Computed values

formula	symmetry	system	theory	remark	volume [Å³/atom]	observed
C₄H₂N₄S₄	C2/c	P = 4.5 GPa	PET-OMat-S+D3(BJ) (machine-learned potential)	-	11.8	C4H2N4S4 (C2/c) at ambient pressure: volume 15.05 Å³/atom (291 K, diffraction)
AuPdSb₂	P-3m1	P = 1 GPa	MACE-MPA-0 (machine-learned potential)	-	22.5	-
Mo3Mn2	P4/mmm	-	r²SCAN	doubtful	14.6	-
MnTiSe₄	P2/m	-	rev-vdW-DF2	-	20.7	-
HgCs₂Se₂	C2/m	-1.2% (001) biaxial strain	WC	-	41.4	unstrained HgCs2Se2 (Pbam): volume 39.83 Å³/atom (100 K, diffraction)
Ag₄Sr	I4/mmm	-	PET-MAD-S 1.6 (machine-learned potential)	-	23.0	-
Al₂Zn₂Ti₂Hf	C2/m	+1.5% (001) biaxial strain	r²SCAN	-	16.6	-
Ni₂FeGe	Fm-3m	-	GGA-PBEsol	-	11.5	-
neodymium cuprate (Nd₂CuO₄)	I4/mmm	P = 4.5 GPa	GGA-PBEsol	-	12.4	Nd2CuO4 (I4/mmm) at ambient pressure: volume 13.53 Å³/atom (diffraction)
AlBrF	P-1	-	vdW-DF	-	24.0	-
MnCr₃Se₈	R-3m	-	rev-vdW-DF2	-	20.5	-
SnIn₂As	P6₃/mmc	-	optPBE-vdW	-	27.3	-
PbZrSr₂O₆	R3	-	SevenNet-0 (machine-learned potential)	-	14.9	-
Pd₄MnSc₅	P4/mmm	magnetic moments reversed on every other (110) plane	r²SCAN	-	18.4	-
AuCsTe	Cmcm	-	HSE	-	44.7	AuCsTe (Pmma): volume 39.55 Å³/atom (diffraction)
Al₃B₃N₄As₂	P3m1	-	HSE	-	10.9	-
Mo₃S₄Te₂	P3m1	-	HSE06+D3(BJ)	-	19.1	-
W₂Ba₃O₉	R-3m	P = 1.5 GPa	r²SCAN	-	14.1	W2Ba3O9 (R-3c) at ambient pressure: volume 14.77 Å³/atom (diffraction)
ZnCdMg₂S₄	P3m1	-	r²SCAN	-	22.5	-
Pt₄MoNb₅	P4/mmm	-	SevenNet-l3i5 (machine-learned potential)	-	17.1	-
C₁₀H₁₂Cl₂AgN₄O₂	P-1	P = 3 GPa	r²SCAN+D3(BJ)	-	9.1	-
Ni5AgCu4Al2	Cm	-	HSE	-	11.9	-
NiCoSrP₂	C2	-	r²SCAN	-	16.6	-
Rb2KNbO4	I-42m	-	SevenNet-0+D3(BJ) (machine-learned potential)	-	23.2	-